DFT results

Q: What does DFT (r2SCAN) give for an ultrathin sheet of Bi3SbTe6?
A: The electron affinity is 4.20 eV.

In the lab, unstrained Ni (Fm-3m) shows a volume of 10.94 Å³/atom (diffraction).
Q: What does DFT-PBEsol give for hcp Ni (+3% biaxial strain in the (0001) plane)?
A: The volume is 10.8 Å³ per atom.

Q: What does SCAN give for FeCl3 in Pm-3m (at 2 GPa)?
A: The net magnetic moment is 0.00 μB per atom.

Q: What does DFT-PBE give for an ultrathin sheet of WMoS2Se2 (+1.6% uniaxial strain along a shortest lattice vector)?
A: The lattice constant a is 3.301 Å, the lattice constant b is 5.606 Å, the mean distance to the nearest neighbour is 2.458 Å, the height between the outermost atoms is 3.368 Å, the shortest distance from S to its first shell of neighbours is 2.413 Å and the longest distance from S to its first shell of neighbours is 2.431 Å.

Task: estimate the MACE-MPA-0 (machine-learned potential) result for monoclinic GaAl2Sb3 in Cm (Cm order).
Answer: formation energy -0.17 eV per atom

Q: What does DFT (LDA) give for tetragonal SrBaHf2O6 in P4/mmm?
A: The calculated smallest direct gap is 3.708 eV.

Task: estimate the DFT (LDA) result for monoclinic Mg3CdZn4O8 in Pm (remark: doubtful: it includes the strain energy of another functional's geometry).
Answer: formation energy -1.96 eV per atom

Experiment gives unstrained ZnSe (F-43m) an electronic permittivity of 5.9 and a refractive index of 2.4 (at 2500 nm).
Q: What does DFT-PBE give for zinc-blende ZnSe in F-43m (+2% biaxial strain in the (111) plane) (remark: doubtful)?
A: The mean electronic relative permittivity is 7.531 and the long-wavelength refractive index (mean over directions) is 2.744.